DFT results

1. Tb₂CH₂ (P3̄m1): DFT (r2SCAN) volume 14.2 Å³/atom
2. sodium gadolinium sulfide (R3̄m): DFT (PBEsol) volume 22.6 Å³/atom; vs experiment: volume = 23.11 Å³/atom (304 K, diffraction)
3. Ag₄Ba₅Ge₄ (Immm): DFT (PBE) volume 30.8 Å³/atom
4. NiY₂BaO₅ (Immm): r²SCAN+U volume 13.7 Å³/atom; vs experiment: volume = 13.63 Å³/atom (diffraction)